Ta₃NbMn₂ (P4/mmm, tetragonal) / DFT-LDA / DOS near E_F (about ±0.2 eV): 0.571 states/eV per atom
CuMnNiGeO6 (R3) / GGA-PBEsol (remark: not the ground state; doubtful) / ΔE_mix vs. R3 CuNi₂GeO₆ and R3 CuMn₂GeO₆: -27.66 meV atom⁻¹
Ba₂Pd₄ZnAs₃ (P4̄m2, tetragonal), neutral antisite zinc on the arsenic sublattice (5-fold site), 30-atom cell, chemical potentials of the pure elements / HSE (remark: doubtful: it includes the strain energy of another functional's geometry) / formation energy E_f: 0.55 eV
LaPdAgSn₂ (P4/nmm, tetragonal), neutral interstitial hydrogen, supercell size: 30 atoms / GGA-PBEsol / DOS near E_F (about ±0.4 eV): 0.408 states/eV per atom
ZnInAsSe (R3m, rhombohedral), (112̄0) facet, 4.2 Å slab / GGA-PBEsol / E_vac − E_CBM: 3.54 eV
CaNbIr₂Al (I4̄m2, tetragonal), tin on the aluminum site, 1 out of 5 / GGA-PBEsol / DOS near E_F (about ±0.4 eV): 0.737 states/eV per atom
Ag₄Zn₅ (I4/mmm, tetragonal) / PET-OMat-S (machine-learned potential) / cell volume per atom: 16.1 Å3/atom
MgZn₃Te₄ (Amm2, orthorhombic), cadmium on the zinc site (site 1 of 2), Cd doping level: 16.7% / HSE / computed maximum gap around the Fermi energy: 2.053 eV / computed energy gap between occupied and unoccupied states: 2.053 eV [measured: undoped MgZn3Te4 (alloy, F-43m): band gap 2.4 eV (UV-vis-NIR transmittance)]